Simulation summary

crystal & symmetry & case & theory & remark & result & measured \\
\hline
Mn3Sn & P63/mmc & - & SevenNet-l3i5 (machine-learned potential) & - & volume per atom 14.3 A^3/atom & - \\
rhombohedral PbSnSeTe & R3m, #160 & Sb dopant on a Te site, 1 of 7 replaced & RPBE & doubtful: the cells may differ in a second way, such as a distortion that only some of them made, so their differences needn't come from the stated change & calculated energy separation between the highest filled and lowest empty states 0.000 eV & - \\
BaSrH3NO6 & P-6 & - & PW91 & - & volume per atom 12.5 A^3/atom & - \\
3R-MoSSe & R3m & sheet, 4 layers & HSE06 hybrid DFT & doubtful: the step to a band edge, which was taken from another method's bands, may not hold here & E$_{vac}$ − E$_{CBM}$ 3.48 eV & - \\
monoclinic Pt$_{3}$NiSi$_{4}$ & Pm, #6 & Ge dopant on a Si site (next to 2 Ni and 4 Pt), 1 of 16 replaced & r2SCAN meta-GGA & - & average DOS within approximately ±0.4 eV of the Fermi level 0.265 states/eV per atom & - \\
orthorhombic ordered AlP$_{0.25}$As$_{0.75}$ & Amm2, #38 & - & r2SCAN meta-GGA & - & calculated max. energy gap near E$_{F}$ 1.658 eV; calculated energy separation between the highest filled and lowest empty states 1.658 eV & - \\
orthorhombic ordered SnS$_{0.5}$Se$_{0.5}$ & Pmc2$_{1}$, #26 & sheet, number of layers: 3 & revTPSS & doubtful & ionization energy 4.17 eV & - \\
tetragonal Nb$_{4}$NiSn & P4/mcc, #124 & - & SevenNet-0 (machine-learned potential) & - & polycrystalline shear modulus in the Voigt-Reuss-Hill approximation 28.22 GPa; modulus of elasticity (Hill average) 80.24 GPa; elastic stiffness coefficient c$_{11}$ 180.4 GPa; elastic stiffness coefficient c$_{12}$ 159.4 GPa; elastic stiffness coefficient c$_{13}$ 155.8 GPa; elastic stiffness coefficient c$_{33}$ 262.1 GPa & - \\
ordered In$_{0.75}$Ga$_{0.25}$S & - & sheet & HSE06@PBE & doubtful & E$_{vac}$ − E$_{CBM}$ 4.14 eV & - \\
monoclinic HfSi$_{2}$N$_{4}$ & Pm, #6 & - & DFT-LDA & doubtful: it includes the strain energy of another functional's geometry & enthalpy of formation -1.33 eV atom⁻¹ & - \\
trigonal ordered Ga$_{0.5}$Al$_{0.5}$N & P3m1, #156 & (11$\bar{2}$0) slab, 9.4-Å-thick slab & GGA-PBEsol & - & E$_{surf}$ 2.13 J/m² & - \\
Pb3S2Te & P-3m1 & Se substituting for Te, 1 in 4 & HSE06 hybrid DFT & - & calculated max. energy gap near E$_{F}$ 0.704 eV; calculated energy separation between the highest filled and lowest empty states 0.704 eV & - \\
hexagonal niobium(IV) sulfide & P6$_{3}$/mmc, #194 & neutral Nb monovacancy, 24-site supercell, μ_Nb at the Nb-rich limit & PET-OMat-S (machine-learned potential) & doubtful: it includes the strain energy of another functional's geometry & E$_{f}$ 5.71 eV & - \\
orthorhombic tridymite (silicon(IV) oxide) & C222$_{1}$, #20 & - & GGA-PBEsol & - & volume per atom 15.4 A^3/atom & volume = 15.08 Å³/atom (diffraction) \\
orthorhombic OsRu$_{3}$B$_{8}$ & Amm2, #38 & neutral N interstitial, 36-site supercell, all Δμ = 0 relative to the elemental phases & DFT-LDA & - & E$_{f}$ 2.86 eV & - \\
hcp Co & P63/mmc & - & PET-OMat-S (machine-learned potential) & - & volume per atom 10.8 A^3/atom & volume = 11.07 Å³/atom (diffraction) \\